Simulation summary

compound & method & average volume per atom [A^3/atom] & measured \\
\hline
A15 V3Sb & r2SCAN & 15 & volume 14.71 Å³/atom (diffraction) \\